Sn3MgO4, 2D form, biaxially strained in plane by +0.75%
functional: PBE+D3(BJ)
remark: doubtful
ionisation energy: 4.67 eV

WMoSe4 [P-6m2], +2.4% biaxial strain in the (0001) plane
functional: GW (G0W0@PBE)
calculated energy gap: 1.11 eV
experiment: Mo0.5W0.5Se2 (monolayer, P63/mmc): optical gap = 1.63 eV (monolayer, 12 K, photoluminescence)

TiSi3O8 [Immm]
functional: GGA-PBE
unit cell dimension a: 5.552 angstrom
lattice parameter b: 6.081 angstrom
lattice parameter c: 6.196 angstrom
mass density: 4.129 g/cc
mean NN distance: 1.798 angstrom

BiSc2InN4 [P4/mmm], biaxial ε_∥ = -2%, (001) plane
functional: LDA
D(E) averaged from about 0.2 eV below to about 0.2 eV above E_F: 0.128 states/eV per atom

Pb2ZrTiO6 (lead zirconate titanate 50/50) [P4/mmm], at 2.5 gigapascals
functional: GGA-PBEsol
hole conductivity effective mass (directional harmonic mean): 0.426 m_0

tetragonal yttrium oxide chloride [P4/nmm], +2.25% shear deformation between [001] and [100]
functional: PET-MAD-S 1.6 (machine-learned potential)
strain energy per atom: 0.885 meV/atom
τ_shear: 0.739 GPa

GaAl4PAs4 [R3m], biaxial ε_∥ = -2%, (0001) plane
functional: r²SCAN
mean atomic volume: 21.7 A^3/atom

SnSi2 [Imm2], +2.25% shear strain between [010] and [001]
functional: rev-vdW-DF2
hole conductivity effective mass (directional harmonic mean): 0.128 m_0
strain energy per atom: 2.148 meV/atom
τ_shear: 1.212 GPa

Mo3TiS8 [P-6m2]
functional: LDA
mean atomic volume: 17.0 A^3/atom

LaIr3Ge2 [P6/mmm]
functional: PET-MAD-S 1.6 (machine-learned potential)
formation energy: -0.72 eV per atom

RuCo2PtSi8 [Pmmm]
functional: GGA-PBEsol
remark: without LO-TO splitting
highest-frequency Γ mode without LO–TO splitting: 404 cm-1

antiperovskite Ni3GaC
functional: GGA-PBE
D(E) averaged from about 0.2 eV below to about 0.2 eV above E_F: 0.476 states/eV per atom

ordered WS1.5Se0.5, 2D form, uniaxial strain of +4% parallel to the shortest primitive vector
functional: LDA
remark: doubtful
CBM depth below vacuum: 3.97 eV

ordered Cd0.5Zn0.5S [P3m1], lattice fixed to that of CdZnSe2
functional: HSE06@PBE
calculated energy gap: 2.02 eV

Cr2F5 (dichromium pentafluoride) [C2/c], uniaxially strained by -0.75% along [010]
functional: revPBE
maximum spin magnetic moment on a single atom: 3.722 μ_B
strain energy per atom: 0.409 meV/atom
tension-positive uniaxial stress: -1.188 GPa
experiment: unstrained Cr2F5 (C2/c): ordered moment = 2.66 μB (for Cr, 2 K, neutron powder diffraction)

ordered WS1.75Se0.25 [Pm]
functional: rev-vdW-DF2
remark: doubtful
effective mass of electrons: 0.60 m_0

BiO2 (dibismuth tetroxide) [P42/mnm], uniaxially strained by +2.4% along [001]
functional: PET-OMat-S (machine-learned potential)
strain energy per atom: 4.208 meV/atom
tension-positive uniaxial stress: 3.517 GPa

CrFeNiCu [P4mm]
functional: GGA-PBEsol
total magnetic moment per atom: 0.63 Bohr magnetons per atom

WRu2 [Fd-3m]
functional: GGA-PBE
D(E) averaged from about 0.2 eV below to about 0.2 eV above E_F: 1.316 states/eV per atom

SnCuO2, 2D form, uniaxial Δa/a_0 = +1.6% at fixed transverse dimensions, with a the shortest lattice vector
functional: GGA-PBE
calculated energy gap: 0.00 eV

CdZnAl4O8 [Cm], +3.38% shear deformation between [010] and [100]
functional: SevenNet-0 (machine-learned potential)
strain energy per atom: 1.134 meV/atom
τ_shear: 1.036 GPa

RuPdSi2 [P21]
functional: PET-OMat-S (machine-learned potential)
remark: without LO-TO splitting
highest-frequency Γ mode without LO–TO splitting: 376 cm-1

Fe3Ni3Si2 [Pmmm], biaxial ε_∥ = -1%, (100) plane
functional: MACE-MPA-0 (machine-learned potential)
strain energy per atom: 0.828 meV/atom
average in-plane normal stress (+ tensile, − compressive): -1.195 GPa

Fe7Pt [Cmmm]
functional: GGA-PBEsol
mean atomic volume: 11.9 A^3/atom

Pd6GeSi2 [P-6]
functional: r²SCAN
remark: doubtful: the k-mesh, or the interpolation on it, may be too coarse
D(E) averaged from about 0.2 eV below to about 0.2 eV above E_F: 0.213 states/eV per atom

B3 zinc monoxide
functional: GGA-PBE
mass density: 5.488 g/cc
mean NN distance: 2.000 angstrom
unit cell dimension a: 4.618 angstrom
average of the 4 shortest interatomic distances from the O site: 2.000 angstrom
experiment: a = 4.463 Å (zinc blende); ZnO (zincite, P63mc): density = 5.675 g/cm³ (298 K, theoretical, from X-ray diffraction)

Na6Sn2S7 [C2/c], biaxial ε_∥ = -0.75%, (100) plane
functional: rev-vdW-DF2
remark: doubtful: the k-points may have missed a band edge, or a crossing of bands
calculated energy gap: 1.96 eV

BiVS4 [P-6m2]
functional: GGA-PBE
total magnetic moment per atom: 0.12 Bohr magnetons per atom

BaSrZr2O6 [Imm2]
functional: LDA
remark: doubtful
hole conductivity effective mass (directional harmonic mean): 2.381 m_0

Ni4AgCuSn2 [R-3m]
functional: PET-OMat-S (machine-learned potential)
mean atomic volume: 14.0 A^3/atom

Fe2Ti2O7 [C2/m]
functional: PBE+U
total magnetic moment per atom: 0.00 Bohr magnetons per atom

D8m pentatungsten trisilicide, uniaxially strained by +1% along [001]
functional: GGA-PBEsol
unit cell dimension a: 9.572 angstrom
lattice parameter c: 4.988 angstrom
mass density: 14.59 g/cc
mean NN distance: 2.515 angstrom
minimum distance from W to its nearest neighbors: 2.494 angstrom
d_max from W to its first coordination shell: 3.215 angstrom
experiment: unstrained W5Si3 (I4/mcm): density = 14.5 g/cm³; unstrained W5Si3 (W5Si3 type, I4/mcm): a = 9.601, c = 4.972 Å